First-principles data

formula  symmetry  case  theory  remark  result  experiment
indium (In)  Im3̄m, no. 229  -  r²SCAN  -  density of states within about 0.2 eV of the Fermi energy 0.441 states/eV per atom; mean Fermi velocity ⟨v_F⟩ 15.83 10⁵ m/s; elastic modulus C11 37.35 GPa; elastic modulus C12 42.26 GPa; elastic modulus C44 6.53 GPa  -
HfCr2N3  I4/mmm  on the lattice of HfTi2N3  GGA-PBEsol  -  density of states within about 0.2 eV of the Fermi energy 0.404 states/eV per atom; spin polarisation near the Fermi level 33.54 %; largest on-site spin moment 2.642 Bohr magnetons  -
rutile GeO2  P42/mnm  -  GGA-PBE  -  cell volume per atom 9.9 Å^3/atom  volume = 9.26 Å³/atom (diffraction)
δ-gallium selenide  -  +2.4% biaxial strain in the (0001) plane  CHGNet 0.3.0+D3(BJ) (machine-learned potential)  -  energy difference ΔE with respect to the unstrained lattice 6.782 meV atom⁻¹; mean in-plane stress (negative in compression) 1.670 GPa  -
manganese niobate (MnNb₂O₆)  P4₂/mnm, no. 136  -  CHGNet 0.3.0 (machine-learned potential)  -  cell volume per atom 12.3 Å^3/atom  MnNb2O6 (Pbcn): volume = 11.73 Å³/atom (diffraction)
manganese sulfide (MnS)  P6₃/mmc, no. 194  at 10 GPa  GGA-PBE  -  density of states within about 0.2 eV of the Fermi energy 0.432 states/eV per atom; largest on-site spin moment 2.188 Bohr magnetons  MnS (α, Fm-3m) at ambient pressure: ordered moment = 5 μB (for Mn, 4.2 K)
L12 Pt₃Ag  Pm3̄m, no. 221  +1% biaxial strain in the (110) plane  EAM (force field)  without LO-TO splitting  maximum zone-center phonon frequency (no LO-TO splitting) 190 cm⁻¹  -
silica (SiO₂)  C2/c, no. 15  -1.5% uniaxial strain along [001]  BKS (force field)  doubtful: it relaxed to a cell whose proportions differ from the given one's by over 8%  cell volume per atom 13.1 Å^3/atom  unstrained SiO2 (C2/c): volume = 17.22 Å³/atom (diffraction)
Y₆TeO₁₂  R3̄, no. 148  -  HSE06@PBE  -  calculated minimum direct band gap 4.400 eV  -
NaLiTaNbO6  C2  -  GLLB-SC  doubtful  orientationally averaged effective hole mass (harmonic average) 3.217 m0  -
Sr₂TiSnO₆  Pmm2, no. 25  on the lattice of Ba2TiSnO6  GGA-PBEsol  -  calculated minimum direct band gap 2.736 eV  -
Na₂FeS₂O₈  C2/c, no. 15  -  PBE+U  -  net magnetization 0.00 μB per atom  -
CrH2  Fm-3m  -  GGA-PBE  not the ground state  cell volume per atom 5.8 Å^3/atom  -
SnZn₃O₄  P4/mmm, no. 123  -  MACE-MPA-0 (machine-learned potential)  -  cell volume per atom 12.2 Å^3/atom  -
Mg₅ZnO₆  P2/m, no. 10  -3.6% uniaxial strain along [001], other dimensions held  GGA-PBE  without LO-TO splitting  maximum zone-center phonon frequency (no LO-TO splitting) 636 cm⁻¹  -
PtIr  R-3m  on the lattice of PtCu  LDA  -  density of states within about 0.2 eV of the Fermi energy 1.102 states/eV per atom; mean Fermi velocity ⟨v_F⟩ 5.717 10⁵ m/s  -
LaSc₂FeO₆  R3, no. 146  -  r²SCAN  -  calculated energy band gap 2.04 eV  -
rutile TiO2  P42/mnm  -  GGA-PBEsol  doubtful: it includes the strain energy of another functional's geometry  ΔE (vs. P3121 phase) -150.5 meV atom⁻¹  -
ZnHgSTe  P4/mmm  -  GGA-PBEsol  -  elastic modulus C13 49.81 GPa; elastic modulus C33 126.7 GPa; elastic modulus C44 24.82 GPa  -
L12 ScGa₃  -  -  GGA-PBE  -  bulk elastic modulus 73 GPa  -
Hf₃ZrO₈  Amm2, no. 38  -  GGA-PBE  -  energy relative to the Pmm2 ordering -0.013 meV atom⁻¹  -
V₃Mn₃Pb₂  Pm, no. 6  -  GGA-PBEsol  -  net magnetization 0.50 μB per atom  -
Y₂InGaSe₆  P6̄m2, no. 187  at 2 GPa  GGA-PBEsol  -  unit-cell parameter a 4.369 angstrom; length of lattice vector c 15.79 angstrom; mass density 5.320 g/cm³; avg. NN distance r_NN 2.621 angstrom; distance from gallium to the closest atom in its first coordination shell 2.507 angstrom; longest center-to-vertex distance in the Ga coordination polyhedron 2.522 angstrom  -
MgZn₃S₂Se₂  P3m1, no. 156  -2.25% uniaxial strain along [0001], other dimensions held  GGA-PBE  -  avg. NN distance r_NN 2.406 angstrom; distance from selenium to the closest atom in its first coordination shell 2.443 angstrom; longest center-to-vertex distance in the Se coordination polyhedron 2.498 angstrom  -